DFT results

Q: What does r2SCANh give for MgAl2SiN4 (I-42m)?
A: The atomic volume is 10.4 Å³ per atom.

Task: estimate the DFT (r2SCAN) result for ScNi4As2 (P42/mnm).
Answer: atomic volume 13.2 Å³ per atom

Task: estimate the DFT (r2SCAN) result for OsMn (Pmma).
Answer: atomic volume 13.4 Å³ per atom

Task: estimate the r2SCAN+U result for monoclinic double perovskite CrSr2SbO6 (C2/m).
Answer: atomic volume 12.2 Å³ per atom

Task: estimate the DFT (r2SCAN) result for OsSm2LiO6 (P21/c).
Answer: atomic volume 11.9 Å³ per atom

Task: estimate the DFT (r2SCAN) result for NiZr3O (Cmcm).
Answer: atomic volume 16.0 Å³ per atom

Task: estimate the r2SCAN+rVV10 result for HfSmF7 (P21).
Answer: atomic volume 15.6 Å³ per atom

Experimentally, Sr2Mn2O5 (Pbam) has a volume of 12.58 Å³/atom (diffraction).
Task: estimate the DFT (r2SCAN) result for Sr2Mn2O5 (Pbam).
Answer: atomic volume 12.5 Å³ per atom